First-principles data

Crystal & Symmetry & System & lab value & Theory & Remark & Result \\
\hline
In2GaAl3P6 & Cm & neutral Al vacancy (site 1 of 2), 36-atom cell & - & PBE & doubtful: the moment doesn't fit the electron count, so bands are partly filled on this k-mesh & net spin magnetization integrated over the cell 1.111 μB; largest local spin magnetic moment μ$_{spin}$ 0.237 μB \\
ordered Hf$_{0.5}$Zr$_{0.5}$GeO$_4$ & I-4, #82 & - & - & r2SCAN+rVV10 & - & calculated largest energy gap near the Fermi level 4.749 eV; calculated electronic gap between occupied and empty levels 4.749 eV \\
zincblende gallium nitride & - & - & GaN (P63mc): formation enthalpy -160 kJ/mol, or -0.81 eV/atom (298 K, thermochemical tables) & LDA & doubtful: it includes the strain energy of another functional's geometry & E$_f$ -0.71 eV per atom \\
GaAl$_2$BAs$_4$ & Cm, #8 & neutral vacant Al site (Va$_{\mathrm{Al}}$) (site 2 of 2), periodic cell with 32 atoms & - & r2SCAN & - & largest local spin magnetic moment μ$_{spin}$ 0.320 μB \\
Nb$_3$Sb & Pm-3n, #223 & - & - & SevenNet-0 (machine-learned potential) & - & Voigt–Reuss–Hill shear modulus 71.12 GPa; E$_{VRH}$ 189.0 GPa; second-order elastic constant C$_{11}$ 297.3 GPa; second-order elastic constant C$_{12}$ 127.5 GPa; second-order elastic constant C$_{44}$ 63.15 GPa; Poisson's ratio from the Hill-averaged bulk and shear moduli 0.329 \\
ordered Sc$_{0.5}$Al$_{0.25}$In$_{0.25}$N & Pmm2, #25 & - & - & PBE & - & calculated energy band gap 1.24 eV \\
CsCl-type AlRu(110) surface & - & film thickness 8.5 Å & - & PBE & - & surface formation energy 2.24 J m⁻² \\
zinc-blende CdTe & F-43m & (110) surface, 9.2 Å film & CdTe (zinc blende, F-43m): electron affinity 4.3 eV & PBE & - & EA 3.70 eV \\